Calculated properties

r²SCAN gives orthorhombic LaIrPd (space group Imma, orthorhombic) (+1.5% biaxial strain parallel to (001)) a unit-cell edge length a of 5.519 Å, a lattice parameter b of 5.555 Å, a c lattice constant of 7.638 Å, a ρ of 12.41 g/cm^3, an average nearest-neighbor distance of 2.873 Å and a shortest center-to-vertex distance in the La coordination polyhedron of 3.150 Å.
HSE06 gives Mg4PdZn2 (space group R-3m) an elastic constant C33 of 94.14 GPa, an elastic constant C44 of 17.02 GPa, a VRH Poisson's ratio of 0.340, a polycrystalline longitudinal sound velocity of 4.253 km s⁻¹, a transverse elastic wave velocity in the polycrystal of 2.095 km s⁻¹ and a Debye temperature Θ_D from the average sound velocity of 263.2 K.
HSE06 gives AuInS2 (space group P42/m) an atomic volume of 34 Å³ per atom.
r²SCAN predicts that tetragonal Ca3Ag2Ga (space group P4/mmm, tetragonal) (-1% biaxial strain parallel to (100)) has an atomic volume of 24 Å³ per atom.
HSE06 predicts that rhombohedral HgIn4As4Se (space group R3m, rhombohedral) has a theoretical energy gap of 0.3 eV.
SevenNet-l3i5 (machine-learned potential) predicts that Sr2Li2CoO2Se2 (space group I4/mmm) (remark: doubtful: it relaxed to a cell whose proportions differ from the given one's by over 8%) has an atomic volume of 18 Å³ per atom.
PBEsol predicts that Ni3Ti-type TiPt3 (+1% biaxial strain parallel to (0001)) has an atomic volume of 15 Å³ per atom. Measurements on unstrained TiPt3 (P-3m1) find a volume of 14.61 Å³/atom (diffraction).
HSE12s predicts that cubic Mg4SiGeO8 (space group F-43m, cubic) (+0.75% biaxial strain parallel to (001)) has a theoretical energy gap of 6.3 eV.